Simulation summary

Formula; Space group; System; Method; Remark; Highest zone-center phonon frequency [cm-1]; expt.
rhombohedral graphite (C); -; -; rev-vdW-DF2; without LO-TO splitting; 1555; C (diamond, Fd-3m): highest zone-centre phonon = 1332 cm⁻¹ (single crystal, Raman)
tetragonal VPd₇; I4/mmm; -; GFN1-xTB (tight binding); without LO-TO splitting; 203; -
orthorhombic ZnGeN₂; Pna2₁; under biaxial strain of +0.75% in the (001) plane; PBEsol; without LO-TO splitting; 754; unstrained ZnGeN2 (Pna21): highest zone-centre phonon = 785.9 cm⁻¹ (single crystal, polarized micro-Raman)
monoclinic Lu₄PAsBiSb; P2/m; -; HSE06; without LO-TO splitting; 255; -